Calculated properties

According to DFT (PBEsol), Au3Tl2InO6 [C2/m] has a formation energy of -0.6 eV per atom.
According to DFT (r2SCAN), Ba4Si2Se3S5 [P1] has a formation energy of -1.8 eV per atom.
At the MACE-MPA-0 (machine-learned potential) level, TaMo6 [R-3m] (+1% biaxial strain in the (0001) plane) shows an average volume per atom of 16 Å^3/atom.
At the DFT (r2SCAN) level, Al2AsSb [Pmn21] (at a pressure of 3 GPa) (remark: without LO-TO splitting) shows an ω_max(Γ) of 377 cm⁻¹.
At the hybrid DFT (HSE06) level, Ti3MoCuNi [I4/mmm] shows a formation energy of -0.1 eV per atom.
According to r2SCAN+rVV10, TlSrFCl2 [P21/m] (keeping the TlCdFCl2 lattice) (remark: without LO-TO splitting) has an ω_max(Γ) of 391 cm⁻¹.
Experimentally, unstrained MgSiAs2 (I-42d) has a band gap of 1.83 eV. According to DFT (r2SCAN), chalcopyrite MgSiAs2 (+3% biaxial (001) strain at constant perpendicular cell length) has a calculated Eg (direct) of 1.514 eV.
At the DFT (r2SCAN) level, NbW3Al4 [Pm] shows a D_calc of 9.996 g/cc, an avg. NN distance rNN of 2.698 Å, a unit-cell parameter a of 4.997 Å, a lattice parameter b of 4.514 Å, a cell parameter along the c axis of 5.567 Å and a lattice angle β of the conventional cell of 95.62 deg.
At the DFT (PBEsol) level, PdSbAs [Pmn21] ((001) in-plane biaxial strain of -0.8%) shows a lowest zone-center optical phonon frequency (negative if imaginary) of 78.65 cm⁻¹.
At the optB88-vdW level, NiTe2 [Pnnm] shows a density of electronic states g(E) within roughly 0.2 eV on either side of the Fermi level of 0.616 states/eV per atom.
At the DFT (PBEsol) level, Li3SeO4F [P-43m] shows an electron band mass of 0.71 m_e.
According to r2SCAN+D3(BJ), Cd2AlNO2 [Cmc21] has an electron band mass of 0.26 m_e.
According to r2SCAN+D3(BJ), AlBiSe [P21/m] (+2.4% uniaxial strain along [010], other dimensions held) has an avg. NN distance rNN of 2.537 Å, a shortest Se–neighbor distance in the first coordination shell of 2.445 Å and a longest Se–X distance (X = first-shell neighbor) of 2.502 Å.
Experiment gives unstrained Ru2Ge3 (tetragonal high-temperature phase, P-4c2) a band gap of 0.34 eV (high-temperature phase, gap derived from resistivity, resistivity vs temperature). At the TASK level, high-temperature Ru2Ge3 ((001) in-plane biaxial strain of +3%) shows a calculated Eg (direct) of 0.190 eV.
In experiments on CuS (hexagonal, P63/mmc), the formation enthalpy is -53 kJ/mol. At the rev-vdW-DF2 level, CuS [F-43m] shows a formation energy of -0.3 eV per atom.
At the r2SCAN+rVV10 level, W3Se2Te4 [P-6m2] (-1.6% uniaxial strain along [0001]) shows an average volume per atom of 24 Å^3/atom.
According to hybrid DFT (HSE06), HfAsSb [P4/nmm] has a bulk elastic modulus of 102 GPa.
At the TM level, TaPt2SSe5 [P3m1] (+1.6% biaxial (0001) strain at constant perpendicular cell length) shows a density of electronic states g(E) within roughly 0.2 eV on either side of the Fermi level of 0.269 states/eV per atom.
According to DFT (r2SCAN), K3Cl2Br [P-3m1] has a calculated Eg (direct) of 5.237 eV.
At the DFT (r2SCAN) level, K2LiScI2Br4 [I4/m] ((110) in-plane biaxial strain of +0.75%) shows an energy difference ΔE with respect to the unstrained lattice of 0.366 meV atom⁻¹ and a direction-averaged in-plane stress σip (positive for tension) of 0.239 GPa.
According to DSH+SOC, Ba2AuO2Cl [R-3m] (+2% biaxial strain in the (11-20) plane) has a calculated Eg (direct) of 5.046 eV.
According to DFT (r2SCAN), chalcopyrite ZnSnSb2 ((001) in-plane biaxial strain of +1.2%) has a lowest zone-center optical phonon frequency (negative if imaginary) of 50.05 cm⁻¹.
According to DFT (PBEsol), Li2BaHfO4 [I-42m] has a single-crystal elastic constant C13 of 41.47 GPa, a single-crystal elastic constant C33 of 108.8 GPa, a single-crystal elastic constant C44 of 18.89 GPa, a Poisson's ratio (Voigt–Reuss–Hill average) of 0.327, a longitudinal wave velocity of the polycrystalline aggregate of 4.366 km s⁻¹ and a transverse sound velocity vt of the polycrystalline aggregate of 2.213 km s⁻¹.
At the HSE12s level, Cd4S3Te [Cm] shows a calculated energy gap of 1.3 eV.